First-principles data

DFT-HSE06 predicts that Ga2Te2Se [Cc] has a computed smallest valence-to-conduction band separation at the same k-point of 1.45 eV, a computed band-gap energy (incl. SOC) of 1.33 eV and a computed lowest direct energy gap with spin–orbit effects of 1.33 eV. Experiment gives Ga2Te2Se (defect zincblende with ordered vacancy planes, F-43m) a band gap of 1.22 eV (optical transmission and reflectance).